We ran rigid-ion Morse (force field) on Zn6TiO8 (space group Fm-3m, No. 225) and found that its volume per atom is 9.9 Å³ per atom.
We ran PET-MAD-S 1.6 (machine-learned potential) on AlW3 (space group P4/mmm) and found that its volume per atom is 15.5 Å³ per atom.
We ran PET-MAD-S 1.6 (machine-learned potential) on NaLiZrSe3 (space group C2/m, No. 12) (under biaxial strain of +1.6% in the (001) plane) and found that its strain energy per atom is 2.998 meV per atom and its ⟨σ_∥⟩ (tension positive) is 1.310 GPa.
In the lab, unstrained ScSbNi2O6 (R3) shows an ordered moment of 1.72 μB (for Ni, 4 K, neutron powder diffraction). When ScSbNi2O6 (space group R3, No. 146) (under biaxial strain of -1.5% in the (11-20) plane) is calculated with PBEsol+U (remark: not the ground state), the largest atomic spin magnetic moment is 1.750 μ_B.